{"compound": "Fe2PtPdNi4", "space_group": "Pmm2", "method": "DFT (r2SCAN)", "volume [Å^3/atom]": 12}
{"compound": "CsMg3CdSb3", "space_group": "Pmm2", "method": "EV93", "hole effective mass mh* harmonically averaged over directions [m_e]": 0.357}
{"compound": "Sb2InSn", "space_group": "Cmmm", "method": "MACE-MPA-0 (machine-learned potential)", "Debye temperature ΘD from the average sound velocity [K]": 185.3}
{"compound": "SrPdO3", "space_group": "P6_3/mmc", "method": "hybrid DFT (HSE06)", "density ρ [g/cm^3]": 5.937, "avg. NN distance rNN [Å]": 2.136, "cell parameter a [Å]": 5.465, "lattice constant c [Å]": 5.235, "Sr-site bond length averaged over the 18 nearest neighbours [Å]": 3.083}
{"compound": "La2PdAuAg4", "space_group": "P1", "system": "P1 order with 33% unlike pairs", "method": "DFT (r2SCAN)", "density ρ [g/cm^3]": 9.726, "avg. NN distance rNN [Å]": 2.910, "cell parameter a [Å]": 8.090, "lattice parameter b [Å]": 8.127, "lattice constant c [Å]": 9.245}
{"compound": "Ni3HgAlGa", "space_group": "Pmmm", "system": "+1% (001) biaxial strain", "method": "DFT (r2SCAN)", "longest Ga bond length in the first coordination shell [Å]": 2.519, "ε⊥ (normal to the (001) plane) [%]": -1.217}
{"compound": "NiPt3Se4", "space_group": "Fmmm", "system": "at the lattice parameters of NiPt3S4", "method": "hybrid DFT (HSE06)", "computed E_gap [eV]": 0.9}
{"compound": "N-Nb2O5", "system": "-1.2% (001) biaxial strain", "method": "DFT (PBEsol)", "average electron effective mass [m_e]": 0.66, "experimental value": "Nb2O5 (α): electron mass = 4 m_e (oxygen-deficient, n-type, Seebeck effect)"}
{"compound": "C12H14Ru", "space_group": "P2_12_12_1", "system": "at a pressure of 3 GPa", "method": "HSE06+D3(BJ)", "volume [Å^3/atom]": 7, "experimental value": "C12H14Ru (P212121) at ambient pressure: volume = 8.68 Å³/atom (100 K, diffraction)"}
{"compound": "Ba4SiBr4", "space_group": "C2/m", "system": "at the lattice parameters of Ba4SiCl4", "method": "hybrid DFT (HSE06)", "computed E_gap [eV]": 0.5}
{"compound": "InGaP2", "space_group": "P3m1", "method": "DFT (PBEsol)", "formation energy from the elements [eV/atom]": -0.3}
{"compound": "NbNi", "space_group": "P4/mmm", "method": "AM05", "volume [Å^3/atom]": 14}
{"compound": "HfRh", "space_group": "P4/mmm", "system": "at the lattice parameters of TiRh", "method": "hybrid DFT (HSE06)", "computed E_gap [eV]": 0.0, "experimental value": "unstrained HfRh (phase not stated): band gap = 0 eV (a metal, no gap)"}
{"compound": "ordered GeSe0.5Te0.5", "space_group": "Cm", "method": "rev-vdW-DF2", "volume [Å^3/atom]": 26}
{"compound": "LaAuPb", "space_group": "P63mc", "method": "DFT (LDA)", "computed E_gap [eV]": 0.0}
{"compound": "Fe4NiAl5", "space_group": "P4/mmm", "method": "MACE-MPA-0 (machine-learned potential)", "incompressibility [GPa]": 153}